Task: estimate the PET-OMAD-S (machine-learned potential) result for hcp Ru (P63/mmc) (at 4 GPa).
Answer: volume per atom 13 Å^3/atom
Experimentally, Ru (P63/mmc) at ambient pressure has a volume of 13.57 Å³/atom (diffraction).

Q: What does optB88-vdW give for BeZnO<sub>2</sub> (Pmn2<sub>1</sub>, No. 31)?
A: The volume per atom is 9 Å^3/atom.